{"formula": "intermetallic Fe2RuNi2Cu", "sg": "C2", "case": "↑↑↓ spin order", "xc": "DFT (PBEsol)", "average DOS within approximately ±0.4 eV of the Fermi level [states/eV per atom]": 1.153, "spin polarization near EF [%]": -1.50, "maximum site-projected spin moment [μ_B]": 2.286, "energy relative to the FM-initialized state [meV per Fe atom]": 48.93}
{"formula": "PtIrGeSi", "sg": "Pm", "xc": "SCAN", "average DOS within approximately ±0.2 eV of the Fermi level [states/eV per atom]": 0.142}
{"formula": "intermetallic MnIrCoPb", "sg": "F-43m", "xc": "HSE12s", "elastic stiffness coefficient c44 [GPa]": 73.91, "maximum site-projected spin moment [μ_B]": 4.403, "Poisson's ratio (Hill)": 0.336, "polycrystalline longitudinal elastic wave velocity vl [km s⁻¹]": 3.840, "transverse elastic wave velocity in the polycrystal [km s⁻¹]": 1.909, "elastic Debye temperature θD [K]": 251.3}
{"formula": "Pb3ZnSTe3", "sg": "R3m", "case": "on the lattice of Hg3ZnSTe3", "xc": "r2SCAN meta-GGA", "average DOS within approximately ±0.2 eV of the Fermi level [states/eV per atom]": 0.140}
{"formula": "barium tantalum chromium oxide Ba3Ta2CrO9", "sg": "P-3m1", "case": "+1% uniaxial strain parallel to [0001]", "xc": "r2SCAN-L", "net magnetization [μB/atom]": 0.13}
{"formula": "C7H5NO5", "sg": "P-1", "case": "-0.75% biaxial strain in the (001) plane", "xc": "r2SCAN+D3(BJ)-ATM", "electron effective mass m* [mₑ]": 3.49}
{"formula": "intermetallic Nb10Mo", "sg": "C2/m", "case": "at p = 6 GPa", "xc": "DFT (PBEsol)", "cell volume per atom [Å³/atom]": 16.8}
{"formula": "OsRuRh8", "sg": "P2/m", "xc": "HSE06 hybrid DFT", "computed energy gap [eV]": 0.00}
{"formula": "ErPS4", "sg": "I41/amd", "xc": "HSE06 hybrid DFT", "net magnetization [μB/atom]": 0.50}
{"formula": "orthorhombic GeS", "sg": "Pnma", "xc": "rev-vdW-DF2", "computed energy gap [eV]": 1.07, "expt.": "band gap 1.74 eV (orthorhombic, 4.2 K)"}
{"formula": "Ca3Cu3Ga6Sn2Si", "sg": "C2", "case": "at p = 6 GPa", "xc": "r2SCAN meta-GGA", "average DOS within approximately ±0.4 eV of the Fermi level [states/eV per atom]": 0.208}
{"formula": "titanium nitride TiN", "sg": "P-6m2", "xc": "MACE-MPA-0 (machine-learned potential)", "cell volume per atom [Å³/atom]": 9.8, "expt.": "TiN (Fm-3m): volume 9.49 Å³/atom (diffraction)"}
{"formula": "H2AlCl5", "sg": "P1", "xc": "r2SCAN meta-GGA", "computed energy gap [eV]": 6.10}
{"formula": "intermetallic Co2Pt2NiAl", "sg": "C2/m", "case": "120° spin spiral", "xc": "DFT (PBEsol)", "mean distance to the closest neighbouring atom [Å]": 2.551}
{"formula": "intermetallic Ti2NbAl9", "sg": "C2/m", "case": "biaxially strained by +3% in the (001) plane, cell otherwise fixed", "xc": "DFT-LDA", "computed energy gap [eV]": 0.00}
{"formula": "SrAg2SnS3Se", "sg": "P21", "xc": "r2SCAN meta-GGA", "strong-absorption onset (α = 10 μm⁻¹) [eV]": 2.386, "589 nm reflectivity [%]": 26.33, "real part of the complex refractive index at 589 nm": 3.097, "Im(ñ) at 589 nm": 0.173, "real part of the complex refractive index at 193 nm": 2.071, "Im(ñ) at 193 nm": 1.781}